Calculated properties

Ni3Cs2Se4 (Fmmm) by MACE-MPA-0 (machine-learned potential) => V/N 28.6 Å3/atom
VTi2C2Si (P-6m2) by PET-MAD-S 1.6 (machine-learned potential) => V/N 11.5 Å3/atom
Ga2In3P2Sb3 (R3m), uniaxially strained by +0.5% along [0001] by SevenNet-l3i5 (machine-learned potential) => V/N 29.8 Å3/atom
Al3GaN3As (P3m1), (0001) in-plane biaxial strain of -2.4% by PET-OMAD-S (machine-learned potential) => V/N 12.8 Å3/atom
indium oxide (In2O3) (P6_3/mmc), under 4 GPa pressure by HSE06 => V/N 13.0 Å3/atom [measured: In2O3 (R-3c) at ambient pressure: volume = 12.61 Å³/atom (diffraction)]
AlAu5Hf (P4/mmm) by PBEsol => V/N 17.9 Å3/atom
NiZnAl (P42/mmc) by TM => V/N 14.5 Å3/atom
AgSr (Pm-3m) by LDA => V/N 26.7 Å3/atom [measured: AgSr (Pnma): volume = 31.59 Å³/atom (diffraction)]
tin monosulfide (SnS) (I4_1md) by MS1 => V/N 25.6 Å3/atom [measured: SnS (Pnma): volume = 24.31 Å³/atom (diffraction)]
RbLiCdO2 (P3m1) by MACE-MPA-0 (machine-learned potential) => V/N 16.3 Å3/atom
PtMnSe4 (P-1) by rVV10 => V/N 21.7 Å3/atom
Al2Pt5La (I4/mmm) by r²SCAN => V/N 16.6 Å3/atom
In4BAs5 (R3m) by HSE06 => V/N 25.6 Å3/atom
Cd3SnTe4 (I-42m) by PET-OMat-S (machine-learned potential) => V/N 39.0 Å3/atom
MoRbTeO6 (P312), uniaxially strained by -0.5% along [0001] by OFR2 => V/N 16.6 Å3/atom
Mg2KCsP2 (P4mm) by PET-OMat-S+D3(BJ) (machine-learned potential) => V/N 26.4 Å3/atom
Al4CdAs4S (R3m), (0001) in-plane biaxial strain of -0.75% by PET-MAD-S 1.6 (machine-learned potential) => V/N 23.1 Å3/atom
Mo7Ta (P4/mmm) by SCAN+rVV10 => V/N 15.7 Å3/atom
NiFe (C2/m) by EAM (force field) => V/N 11.3 Å3/atom [measured: NiFe (P4/mmm): volume = 11.49 Å³/atom (diffraction)]
V2Hf2C3 (I4/mmm) by r2SCAN+SOC => V/N 12.1 Å3/atom
SrBaKRbCl6 (R3) by PET-OMAD-S+D3(BJ) (machine-learned potential) => V/N 33.4 Å3/atom
MgBaO2 (P3_121) by MACE-MPA-0 (machine-learned potential) => V/N 17.6 Å3/atom
ordered AlP0.5As0.5 (P3m1) by PBEsol => V/N 21.6 Å3/atom
AlNi2Mg (P4/mmm) by MACE-MPA-0 (machine-learned potential) => V/N 13.0 Å3/atom